DFT results

| Crystal | Symmetry | Case | lab value | Functional | Remark | Volume [Å³ per atom] |
|---|---|---|---|---|---|---|
| orthorhombic HfIr | Pmma | - | - | HSE06 | - | 17.5 |
| rhombohedral NiPtF6 | R-3 | under biaxial strain of +1.5% in the (10-10) plane | unstrained NiPtF6 (R-3): volume 12.00 Å³/atom (diffraction) | r2SCAN+rVV10 | - | 11.7 |
| tetragonal LaPtAlSi2 | I4mm | - | - | PET-OMat-S (machine-learned potential) | - | 19.2 |
| hexagonal ScAl2N3 | P-6m2 | -0.75% uniaxial strain parallel to [1-100] | - | HSE06 | - | 11.0 |
| monoclinic CuAg2C3N3Se3 | Cm | - | - | SevenNet-0 (machine-learned potential) | - | 24.0 |
| rhombohedral La2SeF2Cl2 | R-3m | -2.4% uniaxial strain parallel to [1-100] | - | PET-MAD-S 1.6+D3(BJ) (machine-learned potential) | - | 22.1 |
| rhombohedral Cu3Mn | R-3m | - | - | HSE12s | not the ground state | 13.7 |
| Te | P3121 | at 0.5 GPa | Te (P3121) at ambient pressure: volume 33.94 Å³/atom (diffraction) | B1WC | - | 32.0 |
| Fe2Al | I4/mmm | - | - | PET-OMat-S (machine-learned potential) | - | 12.1 |
| tetragonal CuAuZnPbSe4 | I-4 | - | - | HSE06 | - | 25.4 |
| La2Ru4ZnGe3 | P-4m2 | - | - | HSE06 | - | 18.4 |
| trigonal MoSSe | P3m1 | - | - | rVV10 | - | 19.9 |
| orthorhombic In2Ga2AsSb3 | Pmm2 | under biaxial strain of +2% in the (100) plane | - | SevenNet-0 (machine-learned potential) | - | 32.1 |
| tetragonal Rb2BeO2 | I4/mmm | - | - | SCAN+rVV10 | - | 20.3 |
| LaAuSe2 | C2/m | -3% biaxial strain in the (001) plane | - | SevenNet-0 (machine-learned potential) | - | 29.8 |
| phase III KNO3 | - | under biaxial strain of +0.5% in the (10-10) plane | unstrained KNO3 (R3m): volume 15.04 Å³/atom (123 K, diffraction) | r2SCAN | - | 15.0 |